DFT results

The (001) surface plane of HfOS (hafnium oxysulfide) [P213] (5.6 Å film) was studied in HSE06@PBE, where its theoretical minimum direct band gap equals 3.884 eV.
Within HSE06@PBE, the (010) surface of Pb2STe [C2/m] (17.6 Å film) is found to have a theoretical minimum direct band gap of 1.185 eV.
Within LDA (VWN), α-bismuth(III) selenide (remark: doubtful: the gap is so narrow that the bands may be crossed or inverted) is found to have a theoretical minimum direct band gap of 0.038 eV. In experiments on it, the band gap is 0.27 eV (tetradymite, 298 K).
The (110) surface of zinc-blende ZnS [F-43m] (5.7 Å film) was studied in DFT-PBEsol, where its theoretical minimum direct band gap equals 2.478 eV. In the lab, bulk ZnS (zincblende, F-43m) shows a band gap of 3.85 eV (19 K, measured value quoted from literature).
2H-tin(IV) sulfide was studied in LDA (VWN), where its theoretical minimum direct band gap equals 1.464 eV. Experimentally, it has a smallest direct gap of 2.88 eV (CdI2 type (C6), direct transition, optical absorption).
The (11-20) surface plane of ordered Ge0.75Sn0.25 [P3m1] (6.2 Å film, hydrogen-capped) was studied in DFT-PBEsol, where its theoretical minimum direct band gap equals 1.906 eV.
Within DFT-PBEsol, the (10-11) surface of BaCd2Sb2 [P-3m1] (3.7 Å film) is found to have a theoretical minimum direct band gap of 1.014 eV.
Within DFT-r2SCAN, the (11-20) surface of Al4P3Sb [R3m] (6.0 Å film) (remark: doubtful: the gap is so narrow that the bands may be crossed or inverted) is found to have a theoretical minimum direct band gap of 0.081 eV.